DFT results

With DFT (PBEsol), we obtain for Cu₂MnGeS₂Te₂ in No. 42 a volume of 22.1 Å³/atom.

With HSE06 hybrid DFT, we obtain for Ca₄YScSe₆ in No. 12 a volume of 24.4 Å³/atom.

Calculations on ZnSnAsSb in No. 160 with optB88-vdW yield a volume of 29.2 Å³/atom.

Calculations on LaRhPb3 in I4mm with DFT-LDA yield a volume of 26.3 Å³/atom.

Calculations on Ti2Ta3VC4 in C2 with DFT (PBEsol) (remark: doubtful: it relaxed to a cell whose proportions differ from the given one's by over 8%) yield a volume of 12.1 Å³/atom.

With Stillinger-Weber (force field), we obtain for Zn2Cd3SSe4 in Imm2 (+0.75% biaxial strain in the (001) plane) a volume of 25.3 Å³/atom.

With HISS, we obtain for In₃Te₂S₂ in No. 12 a volume of 26.2 Å³/atom.

With DFT (PBEsol), we obtain for Al4BAs5 in R3m a volume of 21.0 Å³/atom.

With rev-vdW-DF2, we obtain for CdCN2 in R-3m (-0.5% biaxial strain in the (0001) plane) a volume of 13.4 Å³/atom. As measured, unstrained CdCN2 (R-3m) has a volume of 13.10 Å³/atom (diffraction).

With r2SCAN meta-GGA, we obtain for YTa2Si2C in P4/mmm a volume of 16.8 Å³/atom.

With HSE06 hybrid DFT, we obtain for CuCdAs in No. 186 a volume of 21.1 Å³/atom.

Calculations on KZrPO₅ in No. 15 with SevenNet-l3i5 (machine-learned potential) yield a volume of 14.3 Å³/atom.

Calculations on La₃Te₂S in No. 164 with HSE06 hybrid DFT yield a volume of 30.6 Å³/atom.

Calculations on Mg₂Al₂Te₄Se in No. 164 with r2SCAN+rVV10 yield a volume of 28.4 Å³/atom.

Calculations on Sc₃AsS₂ in No. 12 with HSE06 hybrid DFT yield a volume of 18.4 Å³/atom.

With r2SCAN meta-GGA, we obtain for Co₂GeS₄ in No. 121 a volume of 20.2 Å³/atom.

With DFT (PBEsol), we obtain for KMg₄Sb₃ in No. 166 (biaxial ε∥ = +1%, (0001) plane) a volume of 30.3 Å³/atom.

With MACE-MPA-0 (machine-learned potential), we obtain for WGa₃ in No. 25 a volume of 15.7 Å³/atom.

Calculations on Sn₃ZnO₄ in No. 38 with HSE06+D3 yield a volume of 17.4 Å³/atom.

Calculations on Sc3GaAlN5 in R3m (-3% uniaxial strain along [0001]) with PET-OMat-S (machine-learned potential) yield a volume of 13.1 Å³/atom.

With DFT (PBEsol), we obtain for YScInN₃ in No. 156 (biaxial ε∥ = -1.5%, (101̄0) plane) a volume of 12.4 Å³/atom.

With r2SCAN+rVV10, we obtain for Sn₂Ge₃S₂Se₃ in No. 160 a volume of 23.6 Å³/atom.

With r2SCAN meta-GGA, we obtain for PtCuAsS₂ in No. 36 a volume of 17.5 Å³/atom. As measured, it has a volume of 17.45 Å³/atom (diffraction).

Calculations on InSe in No. 8 with r2SCAN+D3(BJ) yield a volume of 29.5 Å³/atom.